DFT results

tetragonal TiPbO3 in P4mm, [100] axis strained uniaxially by -1.2% by MS-B86bl => volume 13.9 A^3/atom [measured: unstrained TiPbO3 (P4mm): volume 12.66 Å³/atom (90 K, diffraction)]
orthorhombic BiCoTe in Pmn2_1 by r²SCAN+rVV10 => electronic DOS in a window of about ±0.2 eV centered on the Fermi energy 0.388 states/eV per atom
tetragonal Zn3AuIr2 in P4/mmm by LDA => volume 13.7 A^3/atom
rhombohedral Co3VTa2 in R-3m by PBEsol => formation energy -0.31 eV atom⁻¹
rhombohedral Zn3Mg2S4Te in R3m, (0001) biaxial strain, ε = +1.5% by HSE06 => lattice constant a 4.050 angstrom, lattice parameter c 49.25 angstrom, mass density 3.565 g/cm3, avg. NN distance rNN 2.412 angstrom, d_min(Te–first shell) 2.674 angstrom, longest Te bond length in the first coordination shell 2.775 angstrom
tetragonal GaAlPt2Ge2 in P-4m2 by r2SCAN => highest Γ-point phonon frequency of the simulation cell 271.3 1/cm, ΔE_mix vs. F-43m PtGaGe and F-43m PtAlGe -1.314 meV/atom
rhombohedral ordered CaSe0.5Te0.5 in R-3m by B1WC => calculated Eg^dir 3.380 eV
orthorhombic NiCoTaHf in Amm2 by r2SCAN => formation energy -0.30 eV atom⁻¹
cubic AlYF6 in Fm-3m by HSE06 => mass density 3.035 g/cm3, avg. NN distance rNN 1.852 angstrom, lattice constant a 7.953 angstrom, Al-site bond length averaged over the 6 nearest neighbours 1.807 angstrom
cubic V4NbZr in F-43m by PET-OMAD-S (machine-learned potential) => volume 15.3 A^3/atom
LaLuNi6Cu4 in P6/mmm by PBEsol => formation energy -0.25 eV atom⁻¹
rhombohedral GaNiF6 in R-3 by WC => electronic DOS in a window of about ±0.2 eV centered on the Fermi energy 0.558 states/eV per atom, spin polarization around the Fermi energy 87.49 %, maximum spin magnetic moment on a single atom 0.816 μB
rhombohedral NbTiC in R-3m by SevenNet-0 (machine-learned potential) => C44 39.74 GPa, Poisson's ratio (Hill) 0.307, isotropic aggregate VP 6.139 km s⁻¹, transverse elastic wave velocity in the polycrystal 3.238 km s⁻¹, θD from elastic constants 448.1 K
rhombohedral ordered Cd0.6Hg0.4Se in R3m, (10-10) biaxial strain, ε = -0.5% by r²SCAN+D4 => calculated Eg^dir 0.181 eV
tetragonal Y8Si5C in I-4, (001) biaxial strain, ε = +1.2% by PBEsol (remark: without LO-TO splitting) => highest-frequency Γ mode without LO–TO splitting 341 1/cm
monoclinic AlInCu2O4 in C2/m by r2SCAN => volume 11.8 A^3/atom
tetragonal CaO in P4_2/mnm by r2SCAN (remark: doubtful) => softest optical mode frequency at q = 0 (negative if unstable) 73.03 1/cm
Ca3SiO5 in P-43m by r2SCAN => formation energy -3.20 eV atom⁻¹ [measured: Ca3SiO5 (phase not stated): formation enthalpy -2929.2 kJ/mol, or -3.3732 eV/atom (single crystal, 298 K)]
orthorhombic SnAlMn in Pnma, (001) biaxial strain, ε = +0.8% by r2SCAN => softest optical mode frequency at q = 0 (negative if unstable) 98.44 1/cm
tetragonal Pb2CsF5 in I4/mmm by v2-sregTM => reciprocal of the direction-averaged inverse hole effective mass 0.887 m_0
trigonal Sc2CH2 in P-3m1 by AM05 (remark: without LO-TO splitting) => highest-frequency Γ mode without LO–TO splitting 1132 1/cm
rhombohedral HAlO2 in R3m by r2SCAN => volume 7.8 A^3/atom [measured: HAlO2 (Pnma): volume 7.37 Å³/atom (diffraction)]
orthorhombic WTiCN in Pmn2_1 by PBEsol => K0 329 GPa
trigonal Sn2ZrS5Se in P3m1, (0001) biaxial strain, ε = -1.6% by r²SCAN+D3(BJ) (remark: without LO-TO splitting) => highest-frequency Γ mode without LO–TO splitting 366 1/cm